DFT results

Calculations on Cd1 Cu2 Ge1 S2 Se2 in C2, monoclinic with Boltzmann equation in r²SCAN yield a wave-like tunneling fraction of the lattice thermal conductivity at 300 K calculated with r2SCAN of 3.00 %, a ratio of maximum to minimum directional lattice thermal conductivity at 300 K from the Boltzmann transport equation with the r2SCAN functional of 1.12, a minimum principal component of κ<sub>ph</sub>(300 K) from the BTE at the r²SCAN level of 3.53 W/m-K, a mean relative phonon linewidth at 300 K (r2SCAN) of 3.3 % and an orientation-averaged phonon thermal conductivity at 300 K from r²SCAN Boltzmann transport calculations of 3.75 W/m-K.
In experiments on SrMoO4 (I41/a), the thermal conductivity is 4.2 W/(m K) (in the basal plane, 300 K). With Boltzmann equation in r²SCAN, we obtain for scheelite-type SrMoO<sub>4</sub> a wave-like tunneling fraction of the lattice thermal conductivity at 300 K calculated with r2SCAN of 7.00 %, a ratio of maximum to minimum directional lattice thermal conductivity at 300 K from the Boltzmann transport equation with the r2SCAN functional of 1.17, a minimum principal component of κ<sub>ph</sub>(300 K) from the BTE at the r²SCAN level of 3.32 W/m-K, a mean relative phonon linewidth at 300 K (r2SCAN) of 2.1 % and an orientation-averaged phonon thermal conductivity at 300 K from r²SCAN Boltzmann transport calculations of 3.70 W/m-K.
Calculations on Ir1 O12 Y6 in R-3, rhombohedral with Boltzmann equation in r²SCAN yield a wave-like tunneling fraction of the lattice thermal conductivity at 300 K calculated with r2SCAN of 8.00 % and a mean relative phonon linewidth at 300 K (r2SCAN) of 2.0 %.
Calculations on Cs4Hg3ZnIn2Al2Te12 in C2 with Boltzmann equation in r²SCAN yield a wave-like tunneling fraction of the lattice thermal conductivity at 300 K calculated with r2SCAN of 48 %, a ratio of maximum to minimum directional lattice thermal conductivity at 300 K from the Boltzmann transport equation with the r2SCAN functional of 1.98, a minimum principal component of κ<sub>ph</sub>(300 K) from the BTE at the r²SCAN level of 0.15 W/m-K, a mean relative phonon linewidth at 300 K (r2SCAN) of 6.1 % and an orientation-averaged phonon thermal conductivity at 300 K from r²SCAN Boltzmann transport calculations of 0.23 W/m-K.